DFT results

NiKCl3 (space group Pm-3m) by SevenNet-l3i5 (machine-learned potential) (remark: not the ground state) => volume 23.5 Å³/atom [experiment: NiKCl3 (P63cm): volume = 23.80 Å³/atom (diffraction)]
Nb2ScLuSi2 (space group P2_1/m) by PET-OMAD-S (machine-learned potential) => volume 18.6 Å³/atom